Calculated properties

With PBEsol, we obtain for monoclinic AgCNS (remark: doubtful: it relaxed to a cell whose proportions differ from the given one's by over 8%) a cell volume per atom of 17 Å³/atom. In experiments on it, the volume is 18.00 Å³/atom (293 K, diffraction).
Calculations on Ag3Na3Sb2 (space group R-3m) with r²SCAN yield a cell volume per atom of 26 Å³/atom.
With HSE12s, we obtain for NaO4U (space group R-3m) (+1.2% biaxial strain in the (0001) plane) a cell volume per atom of 13 Å³/atom. When unstrained NaO4U (R-3m) is measured, the volume is 13.28 Å³/atom (diffraction).
Calculations on NiP2RuTi2 (space group I-42d) with MACE-MPA-0 (machine-learned potential) yield a cell volume per atom of 15 Å³/atom.